First-principles data

* BrF3 in Cmc2_1, No. 36: r2SCAN+rVV10 volume per atom 14.9 Å3/atom; vs measured: volume 16.07 Å³/atom (diffraction)
* Ag3AlGe2 in P3, No. 143: r2SCAN meta-GGA volume per atom 18.9 Å3/atom
* CuAgBi in P6_3/mmc, No. 194: r2SCAN+rVV10 volume per atom 19.3 Å3/atom
* MgTaO in C2/m, No. 12: r2SCAN meta-GGA volume per atom 12.3 Å3/atom
* Ta2VO7 in P2_1, No. 4: r2SCAN+U+rVV10 volume per atom 11.3 Å3/atom
* Ga6B in Pma2: r2SCAN meta-GGA volume per atom 17.5 Å3/atom
* YPtTiTe5 in P-3m1, No. 164: r2SCAN+rVV10 volume per atom 28.4 Å3/atom
* ZrGaSi in Cmcm, No. 63: r2SCAN meta-GGA volume per atom 17.4 Å3/atom
* ZnScO in R-3m, No. 166: r2SCAN meta-GGA volume per atom 15.1 Å3/atom
* MgNi5As4 in P-3m1, No. 164: r2SCAN+rVV10 volume per atom 14.9 Å3/atom
* PtSi2P4 in P-3: r2SCAN+rVV10 volume per atom 18.5 Å3/atom
* Ga2GeSi2Te3 in R3m, No. 160: optB86b-vdW volume per atom 27.8 Å3/atom
* AuSbF2 in C2, No. 5: r2SCAN+rVV10 volume per atom 17.3 Å3/atom
* TaCoSi2 in P4/nmm, No. 129: r2SCAN meta-GGA volume per atom 13.3 Å3/atom
* PtGa2TiO6 in P2/m, No. 10, no spin: r2SCAN meta-GGA volume per atom 11.2 Å3/atom
* TbTiTaN4 in Pnma, No. 62: r2SCAN meta-GGA volume per atom 11.6 Å3/atom